{"compound": "TaPt6Cu", "space_group": "P4/mmm", "method": "r2SCAN meta-GGA", "V/N [Å^3/atom]": 15.0}
{"compound": "AlVB4", "space_group": "Immm, #71", "method": "r2SCAN meta-GGA", "V/N [Å^3/atom]": 8.1}
{"compound": "K2Cs2TeO5", "space_group": "P42/mnm, #136", "method": "r2SCAN meta-GGA", "V/N [Å^3/atom]": 20.3, "experimental value": "volume = 20.13 Å³/atom (diffraction)"}
{"compound": "RhNi4", "space_group": "I4/mmm, #139", "method": "r2SCAN meta-GGA", "V/N [Å^3/atom]": 11.3}
{"compound": "PtPb2Cl6", "space_group": "P21/c, #14", "method": "r2SCAN+rVV10", "V/N [Å^3/atom]": 25.2}
{"compound": "TbCrO4", "space_group": "I4122", "method": "r2SCAN+U", "V/N [Å^3/atom]": 13.3, "experimental value": "TbCrO4 (I41/amd): volume = 13.44 Å³/atom (diffraction)"}
{"compound": "Cd2CaBr6", "space_group": "C2/m, #12", "method": "r2SCAN+rVV10", "V/N [Å^3/atom]": 29.9}
{"compound": "MoMnSr2O6", "space_group": "C2/c, #15", "method": "r2SCAN+U", "V/N [Å^3/atom]": 12.8, "experimental value": "MoMnSr2O6 (P21/c): volume = 12.81 Å³/atom (diffraction)"}
{"compound": "CuPO3", "space_group": "C2/m, #12", "method": "r2SCAN meta-GGA", "V/N [Å^3/atom]": 13.8}
{"compound": "CoAgF3", "space_group": "C2/m, #12", "method": "r2SCAN+U", "V/N [Å^3/atom]": 13.4}
{"compound": "Zn2Pd3Ti", "space_group": "P4/mmm, #123", "method": "r2SCAN meta-GGA", "V/N [Å^3/atom]": 14.4}
{"compound": "Zn2Zr13", "space_group": "P-1, #2", "method": "r2SCAN meta-GGA", "V/N [Å^3/atom]": 22.1}
{"compound": "InSrTlF6", "space_group": "Imma, #74", "method": "r2SCAN meta-GGA", "V/N [Å^3/atom]": 18.0}
{"compound": "LaRhPdGa2", "space_group": "P4/nmm", "method": "r2SCAN meta-GGA", "V/N [Å^3/atom]": 19.2}
{"compound": "Al3RuSc2", "space_group": "R-3m, #166", "method": "r2SCAN meta-GGA", "V/N [Å^3/atom]": 17.1}
{"compound": "MoMn3Ga2C2", "space_group": "P3m1", "method": "r2SCAN meta-GGA", "V/N [Å^3/atom]": 11.8}
{"compound": "K2ThSe3", "space_group": "C2/m", "method": "r2SCAN+rVV10", "V/N [Å^3/atom]": 31.8}
{"compound": "nitromagnesite (Mg(NO3)2·6H2O)", "method": "r2SCAN+rVV10", "V/N [Å^3/atom]": 8.9}
{"compound": "SnNi5La12", "space_group": "Immm, #71", "method": "r2SCAN meta-GGA", "V/N [Å^3/atom]": 29.0}
{"compound": "C8H15B9O2Ru", "space_group": "P21, #4", "method": "r2SCAN+rVV10", "V/N [Å^3/atom]": 9.2}
{"compound": "InSr2NaCl6", "space_group": "R3, #146", "method": "r2SCAN+rVV10", "V/N [Å^3/atom]": 30.7}
{"compound": "NdPr2Ce3N6", "space_group": "C2/m, #12", "method": "r2SCAN meta-GGA", "V/N [Å^3/atom]": 16.8}
{"compound": "AlCo2Ho2", "space_group": "Immm, #71", "method": "r2SCAN meta-GGA", "V/N [Å^3/atom]": 18.3}
{"compound": "Zn2Ba3Si2", "space_group": "C2/m, #12", "method": "r2SCAN meta-GGA", "V/N [Å^3/atom]": 30.6}
{"compound": "C16H11Cl2NO4", "space_group": "P-1", "method": "r2SCAN+rVV10", "V/N [Å^3/atom]": 10.5}
{"compound": "SnGaCl3", "space_group": "R-3, #148", "method": "r2SCAN+rVV10", "V/N [Å^3/atom]": 28.0}
{"compound": "AlRu5Ta4", "space_group": "P4/mmm, #123", "method": "r2SCAN meta-GGA", "V/N [Å^3/atom]": 15.3}
{"compound": "CoKIO6", "space_group": "P312, #149", "method": "r2SCAN meta-GGA", "V/N [Å^3/atom]": 14.4}
{"compound": "Pt5Pd4Mg4", "space_group": "I4/m, #87", "method": "r2SCAN meta-GGA", "V/N [Å^3/atom]": 15.3}
{"compound": "NpLa3Ba2N6", "space_group": "C2/m, #12", "method": "r2SCAN meta-GGA", "V/N [Å^3/atom]": 19.1}
{"compound": "V2Ru5Ir", "space_group": "Cm", "method": "r2SCAN meta-GGA", "V/N [Å^3/atom]": 13.5}
{"compound": "Zr4ZnS8", "space_group": "R-3m, #166", "method": "r2SCAN meta-GGA", "V/N [Å^3/atom]": 21.7}